{"formula": "W", "observed": "volume 15.85 Å³/atom (298 K, diffraction)", "xc": "r2SCAN+D4", "V/N [Å³ per atom]": 15.8}
{"formula": "ilmenite-type NiTiO3", "observed": "highest zone-centre phonon 705 cm⁻¹ (powder, Raman spectroscopy)", "xc": "GGA-PBE", "remark": "without LO-TO splitting", "highest optical phonon frequency at Γ [cm^-1]": 647}
{"formula": "Ba2BiInS5", "sg": "Cmc21", "xc": "GGA-PBE", "calculated direct band gap [eV]": 1.81}
{"formula": "gamma TiAl", "observed": "TiAl (γ, P4/mmm): bulk modulus 111 GPa", "xc": "GGA-PBEsol", "B0 [GPa]": 121}
{"formula": "tetragonal KO2", "sg": "I4/mmm", "observed": "formation enthalpy -284.9 kJ/mol (298.15 K, National Bureau of Standards evaluation of measured thermochemical data)", "xc": "B3LYP", "ΔHf [eV atom⁻¹]": -0.92}
{"formula": "cubic Cs2AgBiCl6", "xc": "r2SCAN0", "calculated direct band gap [eV]": 4.88}
{"formula": "KFeO2", "sg": "Pbca", "observed": "ordered moment 3.91 μB (for Fe)", "xc": "AM05", "spin magnetic moment of Fe [μ_B]": 3.10}
{"formula": "clausthalite (PbSe)", "observed": "electronic permittivity 22.9 (298 K)", "xc": "GGA-PBE", "electronic contribution to the dielectric constant": 20.2}
{"formula": "L12-ordered Mn3Ir", "xc": "SCAN", "magnetization M [Bohr magnetons per atom]": 0.92}
{"formula": "La4Ni3O10", "sg": "Cmce", "observed": "a = 5.413, b = 27.96, c = 5.462 Å (diffraction, on the paper's own axes)", "xc": "vdW-DF3-opt2", "a [Å]": 5.386, "lattice parameter b [Å]": 27.691, "c-axis lattice parameter [Å]": 5.453}
{"formula": "ZnB12O14(OH)10", "sg": "P2_1/c", "xc": "r2SCANh", "ΔHf [eV atom⁻¹]": -2.09}
{"formula": "eulytite-type Bi4Ge3O12", "xc": "HSEsol", "B0 [GPa]": 58}